First-principles data

At the r2SCAN+rVV10 level, Ag₃NbSe₄ (space group P4̄3m) shows a ΔH_f of -0.44 eV per atom.

According to VASP (PBEsol with hybrid band edges), CdTe with dopant densities of 10^17.5 cm⁻³ for P and 10^16.3 cm⁻³ for In after growth at 900 °C with anion share 0.3 (remark: in holes, at the solubility limit) has a doping limit in cm⁻³ (log10) of 18.05.

According to r2SCAN+rVV10, PbTi₂SnO₆ (space group P1̄) has a V/N of 14.4 Å^3/atom.

According to r2SCAN, Ag₃VS₄ (space group I4̄2m) has a calculated E_g of 0.46 eV.

At the VASP (PBEsol) level, strained Si (ε = +0.315%) doped to N_B = 2 × 10¹³ cm⁻³ (remark: the next with an even envelope) shows a ΔE to the next level of 21.2 meV.

At the r2SCAN level, the (100) surface of Ba2CuSi (space group Cmcm) shows an E_surf of 0.26 J/m^2.

At the optB86b-vdW level, CsAs₄O₆I (space group P6/mmm) shows a V/N of 19.8 Å^3/atom.

According to GW (G0W0 from r2SCAN), orthorhombic silicon disulfide (space group Ibam) (start: r²SCAN) has a calculated E_g of 5.22 eV.

At the r2SCAN level, Ag2PtO2 (space group P-3m1) (remark: the magnetic order is undecided) shows a largest local moment of 0.17 μ_B, a J_s of 0.00 T, an absolute DOS spin polarization at E_F of 0.0 % and a min(E_non-FM) − E_FM of -4 meV per magnetic atom.

At the PBEsol level, Na₂CaCl₄ (space group Pbam) shows a net spin moment of 0.00 μB/atom.

At the r2SCAN level, GdNi₄As₂ (space group P4₂/mnm) shows a theoretical density of 9.17 g/cm³, an energy relative to competing phases of 11 meV atom⁻¹, an atomisation energy per atom of 4.68 eV per atom and a total density of states (TDOS) at E_F of 0.73 per eV per atom.

At the PBE level, the (111) surface of KPt2 (space group Fd-3m) shows an E_surf of 0.73 J/m^2.

At the PBE level, NiCuBe2 (space group Fm-3m) shows a net spin moment of 0.00 μB/atom.

At the r2SCAN+rVV10 level, Ca₃AsCl₃ (space group Pm3̄m) shows a calculated E_g of 2.12 eV.

At the r2SCAN level, CaInCl₃ (space group Cmcm) shows a net spin moment of 0.00 μB/atom.

According to r2SCAN, ThCu2 (space group P6/mmm) has a V/N of 19.2 Å^3/atom. As measured, ThCu2 (P6/mmm) has a volume of 19.29 Å³/atom (diffraction).